Calculated properties

compound	space group	system	functional	remark	calculated band gap [eV]	observed
NbPt2(110)	Immm	d_slab = 4.6 Å	HSE06	-	0.0	-
orthorhombic indium monosulfide	Pnnm	-	WC	-	0.8	band gap = 1.9 eV (single crystal, 300 K, optical measurements)
LaRhGa(10-10)	P-62m	d_slab = 18.4 Å	HSE06	-	0.0	-
Y4O3	Fmmm	-	TM	-	0.0	-
AgSi2Bi3	Cc	-	OFR2	-	0.0	-
K2Cd3SnP4	Cm	-	HISS	-	0.4	-
V3Cr3Ge2	R32	(10-10) surface, 7.5 Å film	HSEsol	-	0.0	-
Co2AgAl4(11-20)	R-3m	d_slab = 4.2 Å	PBEsol	-	0.0	-
CsTlCu2Cl4	I222	-	r²SCAN	-	3.0	-
NbW3Mo2	Imma	(110) surface, 8.1 Å film	HISS	-	0.0	-
SrAuP(100)	I41md	d_slab = 6.4 Å	SG4	-	0.0	-
PtNiGa(110)	C2/m	d_slab = 10.2 Å	HSE06	-	0.0	-
ScCuAgAl3	P63/mmc	-	LDA	-	0.0	-
LaScPt2Ge2(10-10)	P-3m1	d_slab = 15.1 Å	v2-sregTM	-	0.0	-
ZrCu2Sn(10-10)	P63/mmc	d_slab = 7.4 Å	HSE06	-	0.0	-
La2Ga2Te2SeS	Pm	-	r²SCAN	-	1.7	-
CsAgS3(110)	C2/c	d_slab = 10.3 Å	r²SCAN	doubtful: a label or description may not fit the structure that was computed	1.9	-
Cu2MoBr6	R-3	-	LDA	-	0.0	-
Ti3VC2Sb2(11-20)	P3m1	d_slab = 4.8 Å	r2SCAN+SOC	-	0.0	-
Y3AsS2	Immm	-	HSEsol	-	0.0	-
Al2Si2O7	P21/c	-	PBEsol+D3(BJ)	-	5.1	-
W2SeTe3	P21/m	2D sheet, 1-layer slab	HSE12s	-	1.5	-
CuSnBiTe3(010)	P21/m	d_slab = 4.2 Å	PBEsol	-	0.9	-
TiSe2 (titanium diselenide)	Fd-3m	(001) facet, d_slab = 10.0 Å	HISS	-	0.9	bulk TiSe2 (1T, normal state (1x1x1), P-3m1): band gap = 0.07 eV (300 K, earlier equilibrium experiments)